Simulation summary

trigonal Al3As2P (space group P3m1), v_{As}⁰ defect (site 1 of 2), 54-atom cell by DFT (LDA) (remark: doubtful: the moment doesn't fit the electron count, so bands are partly filled on this k-mesh) → theoretical largest energy gap near the Fermi level 0.826 eV, theoretical electronic gap between occupied and empty levels 0.000 eV
rhombohedral Mg3O4Zn (space group R-3m) by PBEsol0 → theoretical largest energy gap near the Fermi level 5.827 eV, theoretical electronic gap between occupied and empty levels 5.827 eV
InGa2Al3N6 (space group P1), neutral N vacancy (site 1 of 6), 24-atom cell by hybrid DFT (HSE06) (remark: doubtful: the k-mesh, or the interpolation on it, may be too coarse) → theoretical largest energy gap near the Fermi level 1.868 eV, total magnetization of the cell 0.995 Bohr magnetons, maximum local spin moment 0.149 Bohr magnetons
tetragonal NiO6Sr2W by HSEsol (remark: doubtful) → theoretical largest energy gap near the Fermi level 3.545 eV, theoretical electronic gap between occupied and empty levels 3.545 eV, maximum local spin moment 1.721 Bohr magnetons; vs measured: band gap = 3.3 eV (powder, UV-vis diffuse reflectance), ordered moment = 1.9 μB (tetragonal B-site ordered double perovskite, for Ni, 1.5 K, neutron powder diffraction)
monoclinic Ge2Si5 (space group Cm) by DFT (PBE) → theoretical largest energy gap near the Fermi level 0.491 eV, theoretical electronic gap between occupied and empty levels 0.491 eV
rhombohedral STeZn2 (space group R3m), Bi_{Te} defect, 1 in 7 by DFT (LDA) → theoretical largest energy gap near the Fermi level 0.203 eV, theoretical electronic gap between occupied and empty levels 0.000 eV; vs measured: undoped ZnS0.5Te0.5 (alloy): band gap = 2.36 eV
rhombohedral Al2GaInO6 (space group R3) by HSE06@PBE → theoretical largest energy gap near the Fermi level 4.658 eV, theoretical electronic gap between occupied and empty levels 4.658 eV
Si clathrate VIII by PBE0 → theoretical largest energy gap near the Fermi level 2.767 eV, theoretical electronic gap between occupied and empty levels 2.767 eV; vs measured: Si (diamond, Fd-3m): band gap = 1.14 eV (298 K)
rhombohedral Sb2Se2Te (space group R3m) by DFT (LDA) → theoretical largest energy gap near the Fermi level 0.502 eV, theoretical electronic gap between occupied and empty levels 0.502 eV
stannite CdCu2S4Sn by hybrid DFT (HSE06) (remark: doubtful) → theoretical largest energy gap near the Fermi level 1.072 eV; vs measured: band gap = 1.39 eV (tetragonal)
P, two-dimensional (2D) nanosheet by hybrid DFT (HSE06) → theoretical largest energy gap near the Fermi level 2.749 eV, theoretical electronic gap between occupied and empty levels 2.749 eV
monoclinic CdPb4STe4 (space group Cm), Cd_{Pb}⁰ defect (site 1 of 4), 30-atom cell by optB88-vdW → theoretical largest energy gap near the Fermi level 0.586 eV, theoretical electronic gap between occupied and empty levels 0.586 eV